Simulation summary

Ni₅Sc (F4̄3m), +1.6% (111) biaxial strain
functional: LDA
atomic volume: 11.8 Å³ per atom
measured: unstrained Ni5Sc (P6/mmm): volume = 12.34 Å³/atom (diffraction)